Al2Cu3ScLi3 (P3m1, no. 156); DFT-PBE; volume: 15 Å³/atom
CuOs4Zr5 (P4/nmm, no. 129); DFT-r2SCAN; volume: 18 Å³/atom
RuRb2F6 (P-3m1, no. 164); DFT-PBE; volume: 18 Å³/atom
VTa4B4 (C2/m, no. 12); DFT-PBE; volume: 12 Å³/atom
Li2VPO4F2 (C2, no. 5); r2SCAN+U; volume: 10 Å³/atom
Re2CaO6 (P2_1/c, no. 14); DFT-r2SCAN; volume: 12 Å³/atom
Y2NbBe4S (R3m); DFT-r2SCAN; volume: 16 Å³/atom
Co3Zr3Ge3H2 (P-62m, no. 189); DFT-r2SCAN; volume: 13 Å³/atom
Rh6CaAs4 (P-6m2, no. 187); DFT-r2SCAN; volume: 16 Å³/atom; vs measured: volume 15.33 Å³/atom (diffraction)
Pa2SrO6 (C2/m, no. 12); DFT-r2SCAN; volume: 14 Å³/atom
SrMgF4 (Cmcm); PBE0; volume: 14 Å³/atom; vs measured: SrMgF4 (P21): volume 13.31 Å³/atom (298 K, diffraction)
Be(N3)2 (I-42d); DFT-r2SCAN; volume: 28 Å³/atom
NbRuNa2O6 (Fm-3m, no. 225); DFT-r2SCAN; volume: 12 Å³/atom
CrFe3O6 (Cm, no. 8); r2SCAN+U; volume: 11 Å³/atom
ScCrO3 (scandium chromite) (R3c, no. 161); r2SCAN+U; volume: 11 Å³/atom
Ti2Be3N4 (P6_3/mmc, no. 194); DFT-r2SCAN; volume: 8 Å³/atom
Ti2NbBi (Ama2); DFT-r2SCAN; volume: 19 Å³/atom
CrLaAs2 (P4/nmm, no. 129); DFT-PBE; volume: 22 Å³/atom
BiTaO4 (I41/a); r2SCANh; volume: 13 Å³/atom; vs measured: BiTaO4 (Pnna): volume 13.72 Å³/atom (diffraction)
MnLi2TeSe (P4_2mc, no. 105); DFT-r2SCAN; volume: 23 Å³/atom
CaSiF6 (calcium hexafluorosilicate) (R-3, no. 148); DFT-HSE06; volume: 15 Å³/atom
MnHfB2O6 (C2, no. 5); r2SCAN+U; volume: 10 Å³/atom
Ni2GdSi (Cmcm, no. 63); DFT-r2SCAN; volume: 16 Å³/atom
BaPbTi2O6 (P4mm); DFT-r2SCAN; volume: 13 Å³/atom